Calculations on VFeP (Pnma, No. 62) with r2SCAN yield a maximum local moment m_max of 0.66 Bohr magnetons, a saturation magnetic polarisation Js of 0.00 T, an absolute DOS spin polarization at EF of 0.0 % and a magnetic energy difference ΔE = E_other − EFM (lowest-energy other order) of -7 meV per magnetic atom.
With r2SCAN with independent particles and G0W0's gap, at long wavelengths, we obtain for Ba2InO3Cl (P4/nmm, No. 129) a static birefringence Δn (IPA) of 0.003 and a zero-frequency IPA refractive index n(0) of 1.89.
With r2SCAN+rVV10, we obtain for MnGe3Se4 (R3m) a volume of 21.7 Å^3/atom.
Calculations on CaZrGeO5 (P-1, No. 2) with r2SCAN yield a volume of 13.3 Å^3/atom.
Measurements on NbO2F (alloy, Pm-3m) find a static permittivity of 80 (film, impedance analyser). With r2SCAN+rVV10, we obtain for NbO2F (Cc) an εs of 66.0.
With r2SCAN, we obtain for Zn6GeO8 (Fm-3m, No. 225) a theoretical minimum direct band gap of 1.96 eV.
Calculations on KCu3Te3 (Pm-3n, No. 223) with r2SCAN yield a density ρ of 5.34 g/cm3, a formation energy ΔEcp relative to the most competing phases of 35 meV atom⁻¹, an E_coh of 3.11 eV per atom and a density of states at the Fermi level of 0.58 per eV per atom.
Calculations on LaAcC4 (C2/m, No. 12) with r2SCAN yield an E_f of -0.28 eV per atom.
In the lab, WO3 (P21/c) shows a smallest direct gap of 3.5 eV (direct optical gap, photoelectrochemical). With r2SCAN+U, we obtain for WO3 (Cm) a theoretical minimum direct band gap of 2.50 eV.
With r2SCAN, we obtain for Cs2SrP2O7 (C2/c, No. 15) a net magnetic moment μ of 0.00 μ_B/atom.
With r2SCAN, we obtain for Cs3CdH4F (I4/mcm) a net magnetic moment μ of 0.00 μ_B/atom.
Calculations on PdCuBe2 (Fm-3m, No. 225) with PBE yield an E_f of -0.32 eV per atom.
Calculations on lithium orthoniobate (Pmn21, No. 31) with PBEsol yield a net magnetic moment μ of 0.00 μ_B/atom.
With at 0 K, r2SCAN, we obtain for WTeO5 (P21, No. 4) a maximum clamped Pockels coefficient r^S of 29.13 pm/V, a max. n³r^S of 272.5 pm/V and a largest clamped electro-optic figure of merit n³r/ε with ε along the field of 13.31 pm/V.
Calculations on CaPbS2 (P4/mmm) with HSE06 yield a theoretical minimum direct band gap of 1.00 eV.
Calculations on AgCuO2 (C2/m, No. 12) with PBEsol yield an E_f of -0.37 eV per atom.
Calculations on CuScO3 (P63/mmc) with r2SCAN+rVV10 yield a maximum local moment m_max of 0.15 Bohr magnetons, a saturation magnetic polarisation Js of 0.06 T, an absolute DOS spin polarization at EF of 77 % and a magnetic energy difference ΔE = E_other − EFM (lowest-energy other order) of 2 meV per magnetic atom.
Calculations on Ba3Ti3O6(BO3)2 (P31m, No. 157) with r2SCAN, of the electrons alone, at long wavelengths yield a real part of the refractive index of 2.077 and a birefringence δ of 0.055.
With r2SCAN+rVV10, we obtain for RbIF2 (C2/m, No. 12) a pressure coefficient of the mean refractive index of 51.49 10⁻³ per GPa, a largest longitudinal-mode acousto-optic figure of merit of 88.8 10⁻¹⁵ s³/kg and a maximum n⁷p²/(ρv) for Brillouin scattering of 492.2 10⁻⁹ m² s/kg.
Calculations on SrPo6Te2 (P4/nmm) with r2SCAN, from the optical spectrum yield a ħω_p (Drude) of 7.32 eV.
Calculations on Cs2Cd3PbBi4 (P-4m2, No. 115) with r2SCAN yield a density ρ of 7.46 g/cm3, a formation energy ΔEcp relative to the most competing phases of 18 meV atom⁻¹, an E_coh of 1.93 eV per atom and a density of states at the Fermi level of 0.24 per eV per atom.
With HSE06, we obtain for CsTlH (R-3m) a density ρ of 5.62 g/cm3.
With r2SCAN, we obtain for 3C-BaOsO3 a volume of 13.1 Å^3/atom.
With r2SCAN+rVV10, we obtain for Sr8H8I5Br3 (Pm) a pressure coefficient of the mean refractive index of 35.36 10⁻³ per GPa, a largest stress-optical coefficient of 17.26 per TPa, a largest longitudinal-mode acousto-optic figure of merit of 73.7 10⁻¹⁵ s³/kg and a maximum n⁷p²/(ρv) for Brillouin scattering of 431.6 10⁻⁹ m² s/kg.